* δ′-NbN (P63/mmc), +2% uniaxial strain along [0001]: GGA-PBE DOS within ~0.2 eV of E_F 0.199 states/eV per atom, avg. Fermi velocity v_F 4.123 10⁵ m/s, E_strain 7.015 meV atom⁻¹, uniaxial normal stress (compression negative) 10.70 GPa
* SrNb2C2 (P2/m, monoclinic), +2% equibiaxial strain in (010): BLYP DOS within ~0.2 eV of E_F 0.626 states/eV per atom, E_strain 11.79 meV atom⁻¹, average in-plane stress (σ_xx + σ_yy)/2 (tensile > 0) 4.786 GPa
* SbTaAs2Cl2 (P3m1): r²SCAN DOS within ~0.2 eV of E_F 0.745 states/eV per atom
* ZrTiGe2Si2 (F222, orthorhombic), +1.5% equibiaxial strain in (001): rSCAN DOS within ~0.2 eV of E_F 0.333 states/eV per atom
* CoNi2Si6 (P-3m1, trigonal), (0001) plane strained biaxially by +1%, remaining dimensions unchanged: GGA-PBE DOS within ~0.2 eV of E_F 0.210 states/eV per atom, E_strain 2.997 meV atom⁻¹, average in-plane stress (σ_xx + σ_yy)/2 (tensile > 0) 3.601 GPa
* TaCu (P4/nmm, tetragonal): GGA-PBE DOS within ~0.2 eV of E_F 0.939 states/eV per atom, avg. Fermi velocity v_F 3.192 10⁵ m/s, energy per atom referenced to the CuPt-type structure -120.8 meV atom⁻¹
* ZnAl2GeO6 (P-6m2), at 4.5 GPa: LDA+SOC DOS within ~0.2 eV of E_F 0.077 states/eV per atom
* Sr2HfMnO6 (P4/mmm, tetragonal), in the unit cell of Sr2TiMnO6: GGA-PBEsol (remark: doubtful) DOS within ~0.2 eV of E_F 0.084 states/eV per atom, spin polarisation of the electronic states near the Fermi level 99.40 %
* ordered MnSe0.75Te0.25, atomically thin sheet, uniaxial strain ε_xx = +1.5%, x ∥ shortest lattice vector: GGA-PBEsol DOS within ~0.2 eV of E_F 0.479 states/eV per atom, spin polarisation of the electronic states near the Fermi level 37.96 %, max. atomic spin moment m_s 1.588 μ_B, E_strain 0.455 meV atom⁻¹, uniaxial stress as force per unit width (positive for tension) 0.400 N/m
* ZrNbTi2Si4 (Pmm2, orthorhombic), at 10 GPa: GGA-PBEsol DOS within ~0.2 eV of E_F 0.515 states/eV per atom
* WFeZn2 (P4/mmm, tetragonal), in the unit cell of CrFeZn2: WC DOS within ~0.2 eV of E_F 0.796 states/eV per atom, avg. Fermi velocity v_F 3.498 10⁵ m/s, spin polarisation of the electronic states near the Fermi level -28.67 %, max. atomic spin moment m_s 1.990 μ_B
* BaNiS2 (P4/nmm, tetragonal), +2% uniaxial deformation along [001]: r²SCAN DOS within ~0.2 eV of E_F 0.397 states/eV per atom, E_strain 2.563 meV atom⁻¹, uniaxial normal stress (compression negative) 1.967 GPa
* NbTi3C4 (R-3m, rhombohedral): r²SCAN DOS within ~0.2 eV of E_F 0.227 states/eV per atom
* Mn2NiCu (R3m, rhombohedral): GGA-PBEsol DOS within ~0.2 eV of E_F 1.232 states/eV per atom, avg. Fermi velocity v_F 2.429 10⁵ m/s
* Tl2SbBi (P4/mmm): LDA DOS within ~0.2 eV of E_F 0.467 states/eV per atom, Hill shear modulus 15.16 GPa, E_Hill 41.21 GPa, Poisson's ratio (Hill) 0.359
* ZrCu2Cd (Fm-3m, cubic): GGA-PBEsol DOS within ~0.2 eV of E_F 0.369 states/eV per atom, avg. Fermi velocity v_F 5.404 10⁵ m/s
* zinc germanium nitride (P-6m2, hexagonal), in the unit cell of ZnSiN2: PBE+D3(BJ) DOS within ~0.2 eV of E_F 0.277 states/eV per atom, avg. Fermi velocity v_F 4.345 10⁵ m/s
* TaVS5 (I4mm), at 0.5 GPa: optB88-vdW DOS within ~0.2 eV of E_F 0.607 states/eV per atom
* Mg2Sn3O5 (R3m, rhombohedral): rSCAN DOS within ~0.2 eV of E_F 0.187 states/eV per atom
* Pb5C3Ge2 (P3m1, trigonal), at 3 GPa: rev-vdW-DF2 DOS within ~0.2 eV of E_F 0.291 states/eV per atom
* CoNi2AgAl4 (P4/mmm, tetragonal): PW91 DOS within ~0.2 eV of E_F 0.498 states/eV per atom
* Au7Cu (C2/m, monoclinic), +2% equibiaxial strain in (100): GGA-PBEsol (remark: doubtful: the k-mesh, or the interpolation on it, may be too coarse) DOS within ~0.2 eV of E_F 0.275 states/eV per atom
* TiAu2 (I4/mmm, tetragonal): GGA-PBEsol DOS within ~0.2 eV of E_F 0.607 states/eV per atom, avg. Fermi velocity v_F 2.049 10⁵ m/s, spin polarisation of the electronic states near the Fermi level 31.93 %, max. atomic spin moment m_s 0.227 μ_B
* HfZr2CN2 (P3m1, trigonal), -3% equibiaxial strain in (11-20): LAK DOS within ~0.2 eV of E_F 0.257 states/eV per atom
* LiTlZn2H6 (P4/mmm, tetragonal), at 5 GPa: LDA DOS within ~0.2 eV of E_F 0.079 states/eV per atom
* NiAuSn2 (P-3m1, trigonal), in the unit cell of PtAuSn2: BLYP DOS within ~0.2 eV of E_F 0.583 states/eV per atom, avg. Fermi velocity v_F 5.935 10⁵ m/s
* ThCr2Si2 (I4/mmm, tetragonal), +1% equibiaxial strain in (001): GGA-PBEsol DOS within ~0.2 eV of E_F 0.791 states/eV per atom, max. atomic spin moment m_s 2.087 μ_B, E_strain 1.178 meV atom⁻¹, average in-plane stress (σ_xx + σ_yy)/2 (tensile > 0) 1.628 GPa [measured: ThCr2Si2 (I4/mmm): ordered moment 1.2 μB (for Cr, give or take 0.15, at 1.5 K, by neutron diffraction, on a powder)]
* Cu2Mn2AsSb (P4mm, tetragonal): GGA-PBEsol (remark: not the ground state) DOS within ~0.2 eV of E_F 0.622 states/eV per atom, spin polarisation of the electronic states near the Fermi level -39.26 %, max. atomic spin moment m_s 3.528 μ_B
* PdCoSi4 (R-3m), at 10 GPa: rVV10 DOS within ~0.2 eV of E_F 0.189 states/eV per atom
* SrSn2Si2 (P-3m1, trigonal), +2.25% strain along [0001], no Poisson relaxation: GGA-PBE (remark: doubtful) DOS within ~0.2 eV of E_F 0.273 states/eV per atom
* RuNbN2 (P4/mmm, tetragonal): GGA-PBEsol DOS within ~0.2 eV of E_F 0.553 states/eV per atom, avg. Fermi velocity v_F 3.940 10⁵ m/s
* AlCu (P4/nmm): optB88-vdW DOS within ~0.2 eV of E_F 0.362 states/eV per atom, avg. Fermi velocity v_F 9.331 10⁵ m/s